Within r2SCAN meta-GGA, YMg3Rh4 in P4/mmm is found to have an electric field gradient Vzz at Y of 0.32 ×10²¹ V/m², an electric field gradient asymmetry η at the yttrium nucleus of 0.00, an electric field gradient Vzz at Rh of -3.08 ×10²¹ V/m² and an electric field gradient asymmetry η at the rhodium nucleus of 0.58.

Within r2SCAN meta-GGA, SrAuAl in P4/nmm is found to have a D(EF) with spin-orbit interaction of 0.52 per eV per atom.

Within r2SCAN meta-GGA, GeP3 in Pmm2 is found to have a mean atomic volume of 17 A^3/atom. Experiment gives GeP3 (R-3m) a volume of 17.81 Å³/atom (diffraction).

Within r2SCAN meta-GGA, Ba2Cu5Zn12 in R-3m is found to have a reflectance at 450 nm of 68 %, a reflectance at 550 nm of 70 %, a reflectance at 633 nm of 68 % and a reflectance at 650 nm of 68 %.